Lattice constant c: theory against experiment

### hexagonal LaBr3 (P63/m)
| source | value | notes |
|---|---|---|
| optB86b-vdW | 4.504 Å | calculated |
| GGA-PBE | 4.498 Å | calculated |
| vdW-DF2 | 4.635 Å | calculated |
| PBE+D3 | 4.496 Å | calculated |
| GGA-PBEsol | 4.45 Å | calculated |
| HSE06 hybrid DFT | 4.501 Å | calculated |
| PBE0 | 4.501 Å | calculated |
| r2SCAN meta-GGA | 4.51 Å | calculated |
| expt. | 4.522 Å | - |
| expt. | 4.51 Å | Y(OH)3 type |
| expt. | 4.512 Å | diffraction |

### LaPd2Si2 (I4/mmm)
| source | value | notes |
|---|---|---|
| GGA-PBE | 9.974 Å | calculated |
| GGA-PBEsol | 9.89 Å | calculated |
| expt. | 9.862 Å | ThCr2Si2-type tetragonal, powder X-ray diffraction |

### V2AlC MAX phase (P63/mmc)
| source | value | notes |
|---|---|---|
| GGA-PBEsol | 13.03 Å | calculated |
| vdW-DF-cx | 13.06 Å | calculated |
| PBE+D3 | 12.98 Å | calculated |
| r2SCAN meta-GGA | 13.12 Å | calculated |
| DFT-LDA | 12.89 Å | calculated |
| HSE06 hybrid DFT | 12.99 Å | calculated |
| GGA-PBE | 13.13 Å | calculated |
| optB88-vdW | 13.09 Å | calculated |
| expt. | 13.19 Å | 211 MAX phase |

### Cs2PdI2Cl4 (I4/mmm)
| source | value | notes |
|---|---|---|
| HSE06 hybrid DFT | 9.093 Å | calculated |
| r2SCAN meta-GGA | 8.916 Å | calculated |
| expt. | 8.991 Å | - |

### Nb3SBr7 (P3m1)
| source | value | notes |
|---|---|---|
| r2SCAN+D3(BJ) | 6.328 Å | calculated |
| expt. | 6.304 Å | single crystal, single-crystal X-ray diffraction |

### La3Au4 (R-3)
| source | value | notes |
|---|---|---|
| r2SCAN meta-GGA | 6.271 Å | calculated |
| expt. | 6.225 Å | single crystal, 295 K, single-crystal X-ray diffraction |

### HoBi2O4Cl (P4/mmm)
| source | value | notes |
|---|---|---|
| GGA-PBEsol | 8.84 Å | calculated |
| expt. | 8.885 Å | diffraction |

### Sr4PtO6 (R-3c)
| source | value | notes |
|---|---|---|
| GGA-PBEsol | 11.86 Å | calculated |
| expt. | 11.879 Å | K4CdCl6 type |
| expt. | 11.9 Å | diffraction |

### AlB2-type GdB2
| source | value | notes |
|---|---|---|
| GGA-PBEsol | 3.904 Å | calculated |
| expt. | 3.933 Å | hexagonal |

### Ni3Sn-type La3Al (P63/mmc)
| source | value | notes |
|---|---|---|
| r2SCAN meta-GGA | 5.434 Å | calculated |
| GGA-PBE | 5.47 Å | calculated |
| expt. | 5.503 Å | hexagonal, CdMg3 type |

### YNiAl (P-62m)
| source | value | notes |
|---|---|---|
| rVV10 | 3.936 Å | calculated |
| GGA-PBEsol | 3.868 Å | calculated |
| PBE0 | 3.862 Å | calculated |
| revPBE | 3.863 Å | calculated |
| HSE06 hybrid DFT | 3.861 Å | calculated |
| GGA-PBE | 3.918 Å | calculated |
| DFT-LDA | 3.748 Å | calculated |
| r2SCAN meta-GGA | 3.894 Å | calculated |
| expt. | 3.833 Å | single crystal, single-crystal X-ray diffraction |
| expt. | 3.845 Å | hexagonal ZrNiAl type, 300 K, powder XRD |
| expt. | 3.839 Å | polycrystal, powder X-ray diffraction |
| expt. | 3.84 Å | ZrNiAl type |

### cyclohexasulfur (S)
| source | value | notes |
|---|---|---|
| DFT-LDA | 4.036 Å | calculated |
| rev-vdW-DF2 | 4.192 Å | calculated |
| GGA-PBEsol | 4.386 Å | calculated |
| r2SCAN meta-GGA | 4.439 Å | calculated |
| BEEF-vdW | 4.742 Å | calculated |
| MS2 | 4.787 Å | calculated |
| LAK | 4.362 Å | calculated |
| optB86b-vdW | 4.18 Å | calculated |
| expt. | 4.28 Å | rhombohedral, S6 rings, 298 K, X-ray diffraction |

### CaNi2Si (P63/mmc)
| source | value | notes |
|---|---|---|
| r2SCAN meta-GGA | 9.829 Å | calculated |
| GGA-PBEsol | 9.726 Å | calculated |
| expt. | 9.886 Å | diffraction |

### CuSbTe2 (R-3m)
| source | value | notes |
|---|---|---|
| r2SCAN meta-GGA | 24.4 Å | calculated |
| expt. | 29.9 Å | Bi2Te3-like hexagonal, 298 K |

### KCeS2 (R-3m)
| source | value | notes |
|---|---|---|
| GGA-PBEsol | 21.75 Å | calculated |
| expt. | 21.8 Å | α-NaFeO2 type, X-ray diffraction |

### Ca3GeN3 (R-3)
| source | value | notes |
|---|---|---|
| HSE06 hybrid DFT | 9.29 Å | calculated |
| r2SCAN meta-GGA | 9.289 Å | calculated |
| expt. | 9.268 Å | powder X-ray diffraction |